Simulation summary

Q: What does r2SCAN+rVV10 give for cubic zinc-blende Ga<sub>0.75</sub>Sc<sub>0.25</sub>N with 2.08% of the cations substituted by In (zero stress, one Ga<sub>35</sub>Sc<sub>12</sub>InN<sub>48</sub> special quasirandom structure (SQS)) (remark: not checked against measurements)?
A: The a is 4.593 angstrom.

Task: estimate the PBEsol result for Ruddlesden-Popper Sr3Ti2O7 with 2 Al for Ti and 1 O vacancy in 2 formula units (lowest arrangement found, stress-free, space group Cmmm, the ideal Ruddlesden-Popper cell's axes a ≤ b) (remark: not checked against measurements).
Answer: lattice constant a 3.808 angstrom, lattice constant b 3.808 angstrom, unit-cell dimension c 20.254 angstrom, V/Z 146.88 Å^3 and average inter-octahedral bond angle at the shared anions 167.7 deg

Q: What does r²SCAN give for wz-GaN:Zn,Ge with 8.33% Zn and 8.33% Ge as percentages of all cation sites (zero stress, one Ga<sub>40</sub>Zn<sub>4</sub>Ge<sub>4</sub>N<sub>48</sub> special quasirandom structure (SQS)) (remark: not checked against measurements)?
A: The a is 3.186 angstrom and the cell length c is 5.192 angstrom.

Task: estimate the PBEsol result for wurtzite-type BeO with magnesium substituted on 25% of the cation sites (zero stress, one Be<sub>36</sub>Mg<sub>12</sub>O<sub>48</sub> special quasirandom structure (SQS)) (remark: not checked against measurements).
Answer: a 2.850 angstrom and cell length c 4.515 angstrom

Task: estimate the r2SCAN+rVV10 result for wurtzite-type AlN with lutetium substituted on 16.7% of the cation sites ((0001) film, -3% biaxial strain, one Al<sub>40</sub>Lu<sub>8</sub>N<sub>48</sub> SQS) (remark: not checked against measurements).
Answer: a 3.111 angstrom and cell length c 5.168 angstrom

Q: What does HSE06 give for wurtzite-type AlN with boron substituted on 4.17% of the cation sites (zero stress, one Al<sub>46</sub>B<sub>2</sub>N<sub>48</sub> special quasirandom structure (SQS)) (remark: not checked against measurements)?
A: The a is 3.083 angstrom and the cell length c is 4.935 angstrom.

Task: estimate the r2SCAN+rVV10 result for SrTiO<sub>3</sub> in its perovskite form ((110) film clamped to the lattice of SrVO3, space group Imm2, pseudocubic axes a ≤ b) (remark: not checked against measurements).
Answer: lattice constant a 3.885 angstrom, lattice constant b 3.885 angstrom, unit-cell dimension c 3.818 angstrom, V/Z 57.60 Å^3, average inter-octahedral bond angle at the shared anions 170.3 deg and greatest deviation of any interaxial angle from 90° 2.0 deg

Task: estimate the HSE06 result for wz-GaN:Ca,Hf with 4.17% Ca and 4.17% Hf as percentages of all cation sites (zero stress, one Ga<sub>44</sub>Ca<sub>2</sub>Hf<sub>2</sub>N<sub>48</sub> special quasirandom structure (SQS)) (remark: not checked against measurements).
Answer: a 3.227 angstrom and cell length c 5.208 angstrom

Task: estimate the r²SCAN result for La<sub>7</sub>Ir<sub>3</sub> in P6<sub>3</sub>mc, #186.
Answer: lattice constant a 10.158 angstrom and cell length c 6.621 angstrom
Measurements on it find a = 10.238, c = 6.478 Å (hexagonal Th7Fe3-type, powder x-ray diffraction).

Q: What does r²SCAN give for (Ca, Si) co-doped layered hexagonal Al<sub>0.67</sub>Sc<sub>0.33</sub>N with 4.17% Ca and 4.17% Si on the cation sites, layers held flat (zero stress, one Al<sub>28</sub>Sc<sub>16</sub>Si<sub>2</sub>Ca<sub>2</sub>N<sub>48</sub> special quasirandom structure (SQS)) (remark: not checked against measurements)?
A: The a is 3.469 angstrom and the cell length c is 4.286 angstrom.

Task: estimate the r²SCAN result for Sc3MgRu2 in P4/mmm.
Answer: lattice constant a 3.2407 angstrom and cell length c 10.7949 angstrom

Task: estimate the RPBE result for Cd<sub>3</sub>In in Pm-3m, #221 (remark: the lattice has imaginary phonons at 295 K in one or more functionals).
Answer: lattice constant a 4.6798 angstrom